Ba3InSe4Cl (I4/mcm): theory against experiment

### Lattice constant c
| source | value | notes |
|---|---|---|
| r2SCAN | 15.21 Å | calculated |
| measured | 15.015 Å | 153 K, diffraction |

### Volume
| source | value | notes |
|---|---|---|
| HSE06 | 31.26 Å³/atom | calculated |
| r2SCAN+rVV10 | 30.58 Å³/atom | calculated |
| r2SCAN | 31.31 Å³/atom | calculated |
| measured | 30.39 Å³/atom | 153 K, diffraction |

### Lattice constant a
| source | value | notes |
|---|---|---|
| r2SCAN | 8.606 Å | calculated |
| measured | 8.536 Å | 153 K, diffraction |